Calculated properties

## InBiSe2 (space group P4/mmm)
optPBE-vdW results
remark: doubtful
DOS near E$_{F}$ (about ±0.2 eV): 0.464 states/eV per atom
mean carrier speed at the Fermi energy: 4.557 10⁵ m/s

## VCu$_{5}$ (space group #65)
DFT-PBEsol results
DOS near E$_{F}$ (about ±0.2 eV): 0.719 states/eV per atom
DOS spin polarization near E$_{F}$: 24.68 %
maximum site-projected spin moment: 1.596 μ_B

## Hf$_{3}$ZrC$_{3}$N (space group #38)
DFT (r2SCAN) results
DOS near E$_{F}$ (about ±0.2 eV): 0.157 states/eV per atom

## HfCoNiSi3 (space group R3m), +1.5% biaxial strain in the (0001) plane
vdW-DF results
DOS near E$_{F}$ (about ±0.2 eV): 0.367 states/eV per atom

## Nb$_{3}$Mo$_{2}$Cu (space group #123)
PBEsol+SOC results
DOS near E$_{F}$ (about ±0.2 eV): 0.876 states/eV per atom

## CoPdNi$_{2}$Si$_{4}$ (space group #6), biaxially strained by +3% in the (001) plane
hybrid DFT (HSE06) results
DOS near E$_{F}$ (about ±0.2 eV): 0.167 states/eV per atom

## SrHg4Ge3 (space group P4/mmm)
r²SCAN+D3(BJ) results
DOS near E$_{F}$ (about ±0.2 eV): 0.242 states/eV per atom

## Au$_{2}$Ag$_{6}$As (space group #71), cell parameters taken from Au$_{2}$Ag$_{6}$Sb
hybrid DFT (HSE06) results
remark: doubtful
DOS near E$_{F}$ (about ±0.2 eV): 0.286 states/eV per atom

## Ti$_{2}$MoCu$_{6}$ (space group #191), under an applied pressure of 4.5 GPa
DFT (r2SCAN) results
DOS near E$_{F}$ (about ±0.2 eV): 0.353 states/eV per atom

## NiRuCu$_{3}$ (space group #44)
hybrid DFT (HSE06) results
DOS near E$_{F}$ (about ±0.2 eV): 0.546 states/eV per atom

## V$_{3}$Se$_{2}$Te$_{4}$ (space group #156), in the ferromagnetic phase
r²SCAN+D3(BJ) results
DOS near E$_{F}$ (about ±0.2 eV): 0.213 states/eV per atom
DOS spin polarization near E$_{F}$: 41.31 %
maximum site-projected spin moment: 1.309 μ_B

## FeCo5 (space group Cmmm)
PBEsol+SOC results
DOS near E$_{F}$ (about ±0.2 eV): 1.007 states/eV per atom
maximum site-projected spin moment: 2.622 μ_B
largest single-atom μ$_{orb}$ (magnitude): 0.083 μ_B

## Fe$_{5}$Co$_{3}$NiPd (space group #8), +1.5% axial strain in the [010] direction
v2-sregTM results
DOS near E$_{F}$ (about ±0.2 eV): 0.699 states/eV per atom
DOS spin polarization near E$_{F}$: -60.84 %
maximum site-projected spin moment: 2.869 μ_B

## Hf$_{2}$Mn$_{3}$Fe (space group #166)
optPBE-vdW results
DOS near E$_{F}$ (about ±0.2 eV): 0.971 states/eV per atom
DOS spin polarization near E$_{F}$: 32.80 %
maximum site-projected spin moment: 1.523 μ_B

## Mo$_{5}$Co$_{3}$Ni$_{2}$ (space group #8), under an applied pressure of 10 GPa
r²SCAN+rVV10 results
DOS near E$_{F}$ (about ±0.2 eV): 1.039 states/eV per atom

## Sc$_{2}$Cu$_{2}$Ga (space group #127), +2.4% axial strain in the [110] direction
DFT-PBEsol results
remark: doubtful
DOS near E$_{F}$ (about ±0.2 eV): 0.710 states/eV per atom
E$_{strained}$ − E$_{unstrained}$: 2.825 meV per atom

## Mn$_{3}$Sn (space group #225), -1.5% axial strain in the [001] direction
r²SCAN+rVV10 results
remark: not the ground state
DOS near E$_{F}$ (about ±0.2 eV): 0.776 states/eV per atom
mean carrier speed at the Fermi energy: 3.816 10⁵ m/s
DOS spin polarization near E$_{F}$: -53.78 %
maximum site-projected spin moment: 3.921 μ_B
experiment: unstrained Mn3Sn (P63/mmc): ordered moment 2.54 μB (single crystal, for Mn, single-crystal neutron diffraction at 300 K)

## W2Mo2CrN5 (space group P3m1), -1.5% uniaxial strain along [0001]
DFT (LDA) results
DOS near E$_{F}$ (about ±0.2 eV): 0.633 states/eV per atom

## W$_{2}$TiSe$_{4}$Te$_{2}$ (space group #156)
DFT (LDA) results
DOS near E$_{F}$ (about ±0.2 eV): 0.425 states/eV per atom

## LaIr2 (space group Fd-3m)
DFT-PBEsol results
DOS near E$_{F}$ (about ±0.2 eV): 0.573 states/eV per atom
isotropic shear modulus μ (Hill approximation): 73.23 GPa
polycrystalline Young's modulus (Hill): 195.2 GPa
c$_{11}$: 270.0 GPa
c$_{12}$: 157.2 GPa
c$_{44}$: 87.24 GPa

## Pt4Pd5 (space group I4/mmm), at 6 GPa
DFT (r2SCAN) results
DOS near E$_{F}$ (about ±0.2 eV): 1.295 states/eV per atom

## ZrNbCoSi$_{2}$ (space group #119)
DFT (r2SCAN) results
DOS near E$_{F}$ (about ±0.2 eV): 0.533 states/eV per atom
DOS spin polarization near E$_{F}$: 3.65 %
isotropic shear modulus μ (Hill approximation): 62.30 GPa
polycrystalline Young's modulus (Hill): 165.5 GPa
c$_{11}$: 214.3 GPa
c$_{12}$: 136.5 GPa

## GdCoPbSi$_{2}$ (space group #39), under an applied pressure of 10 GPa
BEEF-vdW results
DOS near E$_{F}$ (about ±0.2 eV): 0.408 states/eV per atom
DOS spin polarization near E$_{F}$: -9.76 %
maximum site-projected spin moment: 6.710 μ_B

## Rb$_{2}$Al$_{2}$PbSn (space group #99), cell parameters taken from Rb$_{2}$In$_{2}$PbSn
hybrid DFT (HSE06) results
remark: doubtful
DOS near E$_{F}$ (about ±0.2 eV): 0.310 states/eV per atom

## delta′-dititanium nitride, +2.4% axial strain in the [001] direction
hybrid DFT (HSE06) results
DOS near E$_{F}$ (about ±0.2 eV): 0.274 states/eV per atom

## Pd$_{3}$S (space group #63), -1.5% axial strain in the [100] direction
DFT-PBEsol results
DOS near E$_{F}$ (about ±0.2 eV): 0.370 states/eV per atom
E$_{strained}$ − E$_{unstrained}$: 1.441 meV per atom
uniaxial stress (+ tensile, − compressive): -2.199 GPa

## Ti$_{3}$VC$_{4}$ (space group #65)
hybrid DFT (HSE06) results
DOS near E$_{F}$ (about ±0.2 eV): 0.192 states/eV per atom

## In$_{2}$GaSbN$_{4}$ (space group #38), cell parameters taken from In$_{2}$GaAlN$_{4}$
DFT (r2SCAN) results
DOS near E$_{F}$ (about ±0.2 eV): 0.244 states/eV per atom

## FeCo$_{3}$ (space group #221), cell parameters taken from TiCo$_{3}$
DFT (r2SCAN) results
DOS near E$_{F}$ (about ±0.2 eV): 0.619 states/eV per atom
mean carrier speed at the Fermi energy: 4.560 10⁵ m/s
DOS spin polarization near E$_{F}$: -56.74 %
maximum site-projected spin moment: 2.928 μ_B

## MnNiGa4 (space group P4/mmm)
DFT-PBEsol results
DOS near E$_{F}$ (about ±0.2 eV): 0.483 states/eV per atom
DOS spin polarization near E$_{F}$: -14.90 %
maximum site-projected spin moment: 2.195 μ_B

## CrPt$_{5}$ (space group #123), biaxially strained by +0.5% in the (001) plane
PBEsol+SOC results
DOS near E$_{F}$ (about ±0.2 eV): 1.165 states/eV per atom

## TiVCSi (space group #164)
DFT (LDA) results
DOS near E$_{F}$ (about ±0.2 eV): 0.447 states/eV per atom